- Zn3S2Se in I-4m2, -1.5% (001) biaxial strain, out-of-plane dimension fixed: r²SCAN calculated bandgap 2.4 eV
- ruthenium monosilicide (RuSi) in P6_3/mmc, pressure: 4.5 GPa: DFT-LDA calculated bandgap 0.0 eV; vs observed: RuSi (P213) at ambient pressure: band gap = 0.31 eV (activated resistivity)
- FePd3Co3Al in P-4m2: optB86b-vdW calculated bandgap 0.0 eV
- ordered Mg0.75Zn0.25O in Cmmm: GW (G0W0 from PBE) calculated bandgap 5.6 eV
- TiTaGe2 in Pmm2: DFT-LDA calculated bandgap 0.0 eV
- InFePI in P4mm: SCAN calculated bandgap 0.0 eV
- GeSi5 in I-4m2, -1% equibiaxial strain in (110): r2SCANh calculated bandgap 1.1 eV
- ordered Ge0.25Si0.75 in R3m: HSE calculated bandgap 1.1 eV
- W2CoGa in Fm-3m, lattice fixed to that of Fe2CoGa: WC calculated bandgap 0.0 eV
- huntite-type LaFe3B4O12, +1.5% (0001) biaxial strain, out-of-plane dimension fixed: GGA-PBEsol (remark: not the ground state) calculated bandgap 0.5 eV
- ordered NiSi0.25Ge0.75 in Pm: rSCAN calculated bandgap 0.0 eV
- GST-124 (GeSb2Te4), sheet: PBE0@PBE calculated bandgap 1.2 eV
- gallia (Ga2O3) in R-3: PBE0@PBE calculated bandgap 5.2 eV; vs observed: Ga2O3 (β): band gap = 4.6 eV (bulk sample, REELS)
- In6Te7 in P2_1/m: PBEsol0 (remark: doubtful: the step to a band edge, which was taken from another method's bands, may not hold here) calculated bandgap 0.7 eV
- Li8CoO6 in P6_3cm: GGA-PBE calculated bandgap 0.6 eV
- HfSSe in P3m1, +1.5% equibiaxial strain in (0001): HSE calculated bandgap 1.4 eV
- La5YO9 in Cm: PBEsol0 calculated bandgap 6.0 eV
- TiPdSi2 in P2_1/m, +1.6% (100) biaxial strain, out-of-plane dimension fixed: revPBE calculated bandgap 0.0 eV
- 8H-SiC in P63mc, +1.6% biaxial strain in the (0001) plane, other dimensions held: HSE06@PBE calculated bandgap 2.6 eV; vs observed: unstrained SiC (8H, P63mc): band gap = 2.86 eV (indirect, exciton gap)
- Bi3SbSe6, sheet, uniaxial strain ε_yy = +2%, y in-plane and ⊥ shortest lattice vector: PBE0@PBE calculated bandgap 1.7 eV
- KAuSeO6 in P312, at 12 GPa: GW (G0W0 from PBE) calculated bandgap 3.1 eV
- ordered In0.75Ga0.25Se, sheet, +4% in-plane biaxial strain: GGA-PBEsol calculated bandgap 0.9 eV
- MgPbAl4O8 in F-43m, on the lattice of MgCdAl4O8: GGA-PBEsol calculated bandgap 2.1 eV
- indium(III) phosphide (InP) in P6_3mc, lattice fixed to that of InAs: GGA-PBEsol (remark: doubtful: the gap is so narrow that the bands may be crossed or inverted) calculated bandgap 0.1 eV; vs observed: InP (P63mc): band gap = 1.42 eV (nanostructure, 300 K, photoluminescence)
- ordered Sn0.5Si0.5O2 in F-43m: HSE06@PBE calculated bandgap 4.9 eV
- GaAl2Sb2As in P3m1: GGA-PBEsol (remark: doubtful: the gap is so narrow that the bands may be crossed or inverted) calculated bandgap 0.0 eV
- mercury(II) bromide (HgBr2), sheet: DFT-LDA calculated bandgap 2.0 eV
- ScTaInC in P3m1, P3m1 configuration, 33% heteroatomic pairs: GGA-PBEsol calculated bandgap 0.0 eV
- ordered AlAs0.5Sb0.5 in P-4m2: DFT-LDA calculated bandgap 1.2 eV
- CaZnBr4, sheet: HSEsol calculated bandgap 4.7 eV
- wurtzite cadmium(II) telluride, uniaxial strain ε = +1.5% along [1-100]: r2SCAN0 calculated bandgap 2.6 eV; vs observed: CdTe (P63mc): band gap = 1.47 eV (film, UV-Vis absorption)
- Sc2AlIn3N6 in P2/m: HSE calculated bandgap 2.0 eV